r2SCAN meta-GGA run on Tc2Si [I4/mmm] finished: bulk modulus B_0 = 298 GPa
r2SCAN meta-GGA run on AuDyTl2 [I4/mmm] finished: bulk modulus B_0 = 65 GPa
GGA-PBEsol run on CaSrTl [Pnma] finished: bulk modulus B_0 = 26 GPa
r2SCAN meta-GGA run on BPSi2 [I-42d] finished: bulk modulus B_0 = 126 GPa
r²SCAN+rVV10 run on AgNb2Te4 [Pm] finished: bulk modulus B_0 = 56 GPa
r2SCAN meta-GGA run on RuSc2Si2 [C2/m] finished: bulk modulus B_0 = 129 GPa
r2SCAN meta-GGA run on GdNbO4 [C2/c] finished: bulk modulus B_0 = 144 GPa; vs measured: bulk modulus 164 GPa (powder, high-pressure X-ray diffraction)
r²SCAN+rVV10 run on MoO12Te3Y2 [Pnma] finished: bulk modulus B_0 = 66 GPa
r²SCAN+U run on F6Mn4O [P42/nmc] finished: bulk modulus B_0 = 110 GPa
r²SCAN+rVV10 run on AsSc3Te3 [P21/m] finished: bulk modulus B_0 = 51 GPa
r2SCAN meta-GGA run on Cu2ZnSnS4 [Pmn21] finished: bulk modulus B_0 = 76 GPa; vs measured: Cu2ZnSnS4 (ordered kesterite, I-4): bulk modulus 74 GPa (300 K, high-pressure powder XRD)
r2SCAN meta-GGA run on Mn3Nb6O11 [P-3m1] finished: bulk modulus B_0 = 196 GPa
r²SCAN+rVV10 run on Cl2NbSSe [P-1] finished: bulk modulus B_0 = 30 GPa
r²SCAN+rVV10 run on La2Rh2Zn [C2/c] finished: bulk modulus B_0 = 90 GPa
r2SCAN meta-GGA run on Ti8ON7 [Fm-3m] finished: bulk modulus B_0 = 284 GPa
r²SCAN+rVV10 run on HgMgTe4Zn2 [I-42m] finished: bulk modulus B_0 = 46 GPa
r²SCAN+U run on AlO9V3 [C2/c] finished: bulk modulus B_0 = 49 GPa
r²SCAN+rVV10 run on Sc5SbTe5 [C2/m] finished: bulk modulus B_0 = 58 GPa
r2SCAN meta-GGA run on MgNi2Sn2 [P-3m1] finished: bulk modulus B_0 = 101 GPa
r²SCAN+rVV10 run on Sn2Sb2Te5 [P-3m1] finished: bulk modulus B_0 = 36 GPa
r²SCAN+rVV10 run on MgCd2Se2S [Cmc21] finished: bulk modulus B_0 = 56 GPa
r2SCAN meta-GGA run on LiNbO3-type zinc tin trioxide [R3c] finished: bulk modulus B_0 = 194 GPa
r2SCAN meta-GGA run on Ni4Sc3Y [R-3m] finished: bulk modulus B_0 = 96 GPa
r2SCAN meta-GGA run on GaSnSr [P63/mmc] finished: bulk modulus B_0 = 43 GPa
r2SCAN meta-GGA run on Sc3Pd5 [Cmcm] finished: bulk modulus B_0 = 131 GPa
r2SCAN meta-GGA run on cubic tin(IV) oxide [Pa-3] finished: bulk modulus B_0 = 230 GPa; vs measured: bulk modulus 246 GPa (powder, multi-anvil X-ray diffraction)
r2SCAN meta-GGA run on Hf2Mo2C3 [R-3m] finished: bulk modulus B_0 = 264 GPa
r²SCAN+rVV10 run on BeCuGaSe3 [I-42d] finished: bulk modulus B_0 = 76 GPa
r2SCAN meta-GGA run on La2SeSn [R-3m] finished: bulk modulus B_0 = 54 GPa
r2SCAN meta-GGA run on NdB3O6 [C2/c] finished: bulk modulus B_0 = 136 GPa
r²SCAN+rVV10 run on SbSe3Sn [R3m] finished: bulk modulus B_0 = 39 GPa
r²SCAN+rVV10 run on AsGeSc2 [Cmcm] finished: bulk modulus B_0 = 94 GPa